Simulation summary

1. cadmium tin oxide Cd2Sn3O8 in No. 12: DFT (PBEsol) mean atomic volume 14 Å³/atom
2. Tl2MnCl5Br in I4mm: HSE06 hybrid DFT theoretical density 4.740 g/cm3, average nearest-neighbor distance ⟨dNN⟩ 2.576 Å, lattice parameter along the a axis 7.081 Å, unit cell dimension c 10.07 Å, mean Tl-site bond distance (CN = 12) 3.554 Å
3. AcAg2BS4 in I222: HSE06 hybrid DFT (remark: doubtful) lowest optical phonon frequency at Γ (imaginary shown as negative) 23.79 1/cm
4. Mo2WAl9 in Fmmm: DFT (PBEsol) density of states N(E) averaged over approximately EF ± 0.4 eV 0.442 states/eV per atom
5. SrAuAg intermetallic in No. 187: DFT (PBEsol) direction-averaged resistivity scaling figure of merit (ρ0λ) 17.47 10⁻¹⁶ Ω m², ab-plane ρ × λ 14.83 10⁻¹⁶ Ω m², c-axis resistivity–mean free path product 27.16 10⁻¹⁶ Ω m², Poisson's ratio (Voigt–Reuss–Hill average) 0.341, longitudinal wave velocity of the polycrystalline aggregate 2.974 km/s, isotropic aggregate VS 1.462 km/s
6. TeCl in C2/m: HSE06+D3(BJ) mean atomic volume 28 Å³/atom
7. ordered HfS1.5Se0.5 in No. 164: HSE06+D3(BJ) mean atomic volume 22 Å³/atom
8. strontium tin selenide SrSn4Se5 in No. 71, under uniaxial strain of -3% in the [010] direction: r2SCAN meta-GGA lowest optical phonon frequency at Γ (imaginary shown as negative) -40.33 1/cm
9. AlBN2 in Cm, +0.75% biaxial strain in the (001) plane: DFT-LDA mean atomic volume 9 Å³/atom
10. rocksaline MgMoN2: r2SCAN meta-GGA theoretical density 6.382 g/cm3, average nearest-neighbor distance ⟨dNN⟩ 2.126 Å, lattice parameter along the a axis 2.909 Å, unit cell dimension c 10.53 Å, mean Mg-site bond distance (CN = 6) 2.150 Å; vs expt.: a = 2.924 Å (powder XRD)
11. RbKO2 in C2/c: DFT (PBEsol) calculated bandgap energy 2.3 eV
12. MoFe3 in I4/mmm: DFT (PBEsol) (remark: doubtful) formation energy per atom 0.1 eV atom⁻¹
13. Os3Al intermetallic in No. 225: DFT (PBEsol) (remark: without LO-TO splitting) highest Γ-point phonon frequency 305 1/cm
14. Mg3ZnO4 in C2/m, -1.5% biaxial strain in the (100) plane: r2SCAN meta-GGA ΔE vs. the undeformed cell 5.817 meV per atom, ⟨σ∥⟩ (tension positive) -6.519 GPa
15. SrCoSi6 in P4/mmm, on the lattice of SrCoAl6: r2SCAN meta-GGA calculated bandgap energy 0.0 eV
16. chalcopyrite AgTlSe2 in I-42d, -0.75% biaxial strain in the (100) plane: DFT (PBEsol) lowest optical phonon frequency at Γ (imaginary shown as negative) 25.76 1/cm
17. InAl2 intermetallic in No. 12: HSE06 hybrid DFT (remark: doubtful: it relaxed to a cell whose proportions differ from the given one's by over 8%) density of states N(E) averaged over approximately EF ± 0.2 eV 0.381 states/eV per atom, ⟨vF⟩ 12.69 10⁵ m/s
18. lead mercury sulfide Pb4HgS5 in No. 166: HSE06 hybrid DFT mean atomic volume 25 Å³/atom
19. Ba2MgBi2 intermetallic in No. 36: DFT (PBEsol) (remark: without LO-TO splitting) highest Γ-point phonon frequency 217 1/cm
20. SrSiN2 in No. 122: HSE06 hybrid DFT (remark: without LO-TO splitting) highest Γ-point phonon frequency 955 1/cm
21. MnCo4Ga3 in R-3m: SevenNet-0 (machine-learned potential) mean atomic volume 12 Å³/atom
22. Cr2Ir intermetallic in No. 63, strained +3.38% in shear between [100] and [010]: r2SCAN meta-GGA (remark: without LO-TO splitting) highest Γ-point phonon frequency 283 1/cm
23. Ag2GeSTe2 in No. 156: HSE06 hybrid DFT density of states N(E) averaged over approximately EF ± 0.2 eV 0.580 states/eV per atom
24. Ti3NbRu4 intermetallic in No. 47: HSE06 hybrid DFT calculated bandgap energy 0.0 eV